At the TASK level, SrZrO2Se in P4mm shows a theoretical min. direct gap of 3.871 eV.
At the MS1 level, RbK2H2F in I4/mmm (-0.75% biaxial strain in the (001) plane) shows a strain energy Es of 0.517 meV atom⁻¹ and an average in-plane normal stress (+ tensile, − compressive) of -0.330 GPa.
According to PET-OMat-S (machine-learned potential), L12 VPd3 ([111] axis strained uniaxially by +0.75%) (remark: not the ground state) has a strain energy Es of 0.711 meV atom⁻¹ and a uniaxial normal stress (compression negative) of 2.027 GPa.
According to HSE06, α′-Ag3In in Pm-3m (+3.6% [110]/[001] shear strain) has a density of states within about 0.2 eV of the Fermi energy of 0.245 states/eV per atom, a mean magnitude of the group velocity on the Fermi surface of 14.14 10⁵ m/s and a shear stress τ of 1.823 GPa.
At the HSE06 level, InGaSb2P4 in Amm2 shows a volume of 21.5 Å³/atom.
At the HSE06 level, BaAgSn in P63/mmc shows a volume of 33.5 Å³/atom.
At the PBEsol level, Ta2V3 in Fmmm (remark: without LO-TO splitting) shows a highest optical phonon frequency at Γ of 248 cm-1.
At the BLYP level, AlVO4 in F-43m shows a me* of 3.57 m0.
According to HSE06, MgSr2Zn in P4/mmm (remark: without LO-TO splitting) has a highest optical phonon frequency at Γ of 161 cm-1.
At the PBEsol level, Na4Br3F in Pm-3m shows a ΘD (elastic) of 241.7 K.
According to r2SCAN, NiAgSn in I4/mmm has a volume of 17.5 Å³/atom.
According to HSE06, TaNbMo8 in P-1 has a volume of 15.8 Å³/atom.
At the r2SCAN level, Ba4Cu2AsP in P2/m shows a mean Cu-site bond distance (CN = 6) of 3.482 Å.
At the HSE06 level, HfTi2WN4 in Pmm2 (remark: doubtful: it includes the strain energy of another functional's geometry) shows a formation enthalpy of -1.33 eV per atom.
At the PBEsol level, cubic KBH4 in F-43m shows a theoretical min. direct gap of 6.149 eV.
According to r2SCAN+D3(BJ), ZrTe in P4/nmm ((001)-plane biaxial strain: +1.2%) has a strain energy Es of 4.728 meV atom⁻¹ and an average in-plane normal stress (+ tensile, − compressive) of 2.362 GPa.
At the PBEsol level, TiV3C2 in P3m1 shows a density of states within about 0.2 eV of the Fermi energy of 0.821 states/eV per atom, a directionally averaged bare plasma frequency of 2.898 eV, an ab-plane unscreened plasma frequency of 3.064 eV, an intraband plasma frequency ωp (E ∥ c) of 2.535 eV, a ρ0λ averaged over transport directions of 13.17 10⁻¹⁶ Ω m² and a resistivity–mean free path product in the basal plane of 11.83 10⁻¹⁶ Ω m².
At the r2SCAN level, LaAg in Cmcm shows a minimum optical phonon frequency ω_min at the Γ point (imaginary modes negative) of 60.41 cm-1.
According to BEEF-vdW, Sn2ZrS3Se3 in P3m1 (under an applied pressure of 2 GPa) has a volume of 24.3 Å³/atom.
At the PET-OMAD-S (machine-learned potential) level, FeCoAl2 in Fm-3m (remark: without LO-TO splitting) shows a highest optical phonon frequency at Γ of 363 cm-1.
According to rSCAN, Mn2CoGa in F-43m has a volume of 12.7 Å³/atom.
At the SevenNet-l3i5 (machine-learned potential) level, BaO4IBr in Aea2 (remark: doubtful: the cell and its end members may not have kept one structure) shows a formation energy referenced to the Ccce phases of BaO4Br2 and BaO4I2 of -5.540 meV atom⁻¹.
According to HSE06, BaSiF6 in Fm-3m ((001)-plane biaxial strain: +4.5%) has a theoretical min. direct gap of 8.594 eV.
At the HSE06 level, Pt2P3N in P21 ([010] axis strained uniaxially by -4.5%) shows a theoretical min. direct gap of 1.278 eV.
At the r2SCAN+SOC level, TaZrVN3 in P-6 shows a volume of 11.0 Å³/atom.
According to PBEsol, BaHfRuAs2 in I-4m2 (on the lattice of BaTaRuAs2) has a density of states within about 0.2 eV of the Fermi energy of 0.516 states/eV per atom, a directionally averaged bare plasma frequency of 3.454 eV, an ab-plane unscreened plasma frequency of 4.038 eV, an intraband plasma frequency ωp (E ∥ c) of 1.780 eV, a ρ0λ averaged over transport directions of 19.14 10⁻¹⁶ Ω m² and a resistivity–mean free path product in the basal plane of 14.19 10⁻¹⁶ Ω m².
According to optB88-vdW, CsBi2F7 in Cmmm has a volume of 20.2 Å³/atom.
At the r2SCAN level, ZnHOF in Pmn21 shows a volume of 9.0 Å³/atom. Experiment gives ZnHOF (Pnma) a volume of 9.38 Å³/atom (diffraction).
According to optB86b-vdW, Ti2NiB2 in P4/mbm has a volume of 10.3 Å³/atom.
According to PBEsol, BaSeI in Immm (remark: without LO-TO splitting) has a highest optical phonon frequency at Γ of 280 cm-1.
According to PBEsol, Ti6AuPd in Pm-3 has a density of states within about 0.2 eV of the Fermi energy of 1.170 states/eV per atom, a modulus of rigidity (Hill average) of 61.62 GPa, an E_VRH of 162.8 GPa, an elastic stiffness c11 of 259.2 GPa, an elastic stiffness c12 of 97.44 GPa and an elastic stiffness c44 of 51.31 GPa.
According to HSE12, Ag3PdNi in P2/m (remark: doubtful) has a spin polarisation near the Fermi level of -13.06 %.